r2SCANh predicts that BaZrSe3 (space group Pnma, No. 62) has a theoretical minimum vertical gap between the valence and conduction bands of 1.48 eV, a theoretical SOC-corrected band gap of 1.32 eV, a mass density of 5.44 g/cm³ and a ΔE vs. competing phases of 26 meV atom⁻¹. DFT-HSE06 predicts that monoclinic CrS has a theoretical minimum vertical gap between the valence and conduction bands of 1.86 eV. DFT-r2SCAN gives Sr2ZnI6 (space group P-1) a theoretical minimum vertical gap between the valence and conduction bands of 3.93 eV. Measurements on PtS (P42/mmc) find a band gap of 0.64 eV (thermal gap). Measurements on PtS (cooperite, P42/mmc) find a density of 10.254 g/cm³ (X-ray). DFT-HSE06 predicts that PtS (space group P42/m, No. 84) has a theoretical minimum vertical gap between the valence and conduction bands of 1.39 eV, a mass density of 11.05 g/cm³ and a ΔE vs. competing phases of 53 meV atom⁻¹. DFT-HSE06 gives Cs2HgS2 (space group C2/m, No. 12) a theoretical minimum vertical gap between the valence and conduction bands of 3.30 eV and a theoretical SOC-corrected band gap of 3.12 eV. In the lab, Zn0.75Mg0.25S (alloy, P63mc) shows a band gap of 3.95 eV (film, 300 K, optical transmission). DFT-HSE06 predicts that MgZn3S4 (space group R-3m) has a theoretical minimum vertical gap between the valence and conduction bands of 1.60 eV. r2SCAN+U predicts that NiIn2O5 (space group P-1, No. 2) has a theoretical minimum vertical gap between the valence and conduction bands of 0.44 eV. DFT-r2SCAN gives LiGdHfO4 (space group P4/nmm, No. 129) a theoretical minimum vertical gap between the valence and conduction bands of 3.75 eV. When CdSc2S4 (spinel, Fd-3m) is measured, the band gap is 2.3 eV. DFT-HSE06 predicts that CdSc2S4 (space group Cmcm, No. 63) has a theoretical minimum vertical gap between the valence and conduction bands of 2.10 eV. DFT-r2SCAN gives FeGa2Al (space group Pmn21, No. 31) a theoretical minimum vertical gap between the valence and conduction bands of 0.89 eV. DFT-HSE06 gives Al10Ge2O19 (space group Cmc21, No. 36) a theoretical minimum vertical gap between the valence and conduction bands of 4.21 eV. As measured, TiO2 (anatase, I41/amd) has a smallest direct gap of 3.98 eV (experiment quoted from earlier work). DFT-HSE06 predicts that TiO2 (space group Pnma, No. 62) has a theoretical minimum vertical gap between the valence and conduction bands of 4.96 eV. r2SCAN+rVV10 predicts that Cd2BeTe3 (space group Cc) has a theoretical minimum vertical gap between the valence and conduction bands of 1.92 eV. DFT-HSE06 gives wurtzite-derived Mg2SbN3 a theoretical minimum vertical gap between the valence and conduction bands of 2.73 eV. DFT-r2SCAN gives Sr3AlWN5 (space group P21/c, No. 14) a theoretical minimum vertical gap between the valence and conduction bands of 2.48 eV. DFT-HSE06 gives tetragonal PdF2 a theoretical minimum vertical gap between the valence and conduction bands of 3.23 eV. r2SCAN+rVV10 gives TeSO (space group Pbca, No. 61) a theoretical minimum vertical gap between the valence and conduction bands of 1.90 eV. DFT-HSE06 predicts that AgBS2 (space group I-42d, No. 122) has a theoretical minimum vertical gap between the valence and conduction bands of 3.14 eV. DFT-r2SCAN predicts that Li2PtTeSe5 (space group P21/c, No. 14) (NM calculation) has a theoretical minimum vertical gap between the valence and conduction bands of 0.70 eV. DFT-HSE06 gives Rb6Sr6Lu6Ag2SnTe7O42 (space group R-3, No. 148) a theoretical minimum vertical gap between the valence and conduction bands of 3.31 eV. r2SCAN+U gives Ni2TiO4 (space group Cmmm) a theoretical minimum vertical gap between the valence and conduction bands of 3.28 eV. DFT-HSE06 predicts that Cs2NiO3 (space group Cmcm, No. 63) has a theoretical minimum vertical gap between the valence and conduction bands of 1.97 eV, a mass density of 4.55 g/cm³ and a ΔE vs. competing phases of 129 meV atom⁻¹. r2SCAN+rVV10 predicts that MgSi2Se5 (space group C2/m) has a theoretical minimum vertical gap between the valence and conduction bands of 2.22 eV. DFT-r2SCAN gives ZrGe2N4 (space group P21/m) a theoretical minimum vertical gap between the valence and conduction bands of 1.84 eV.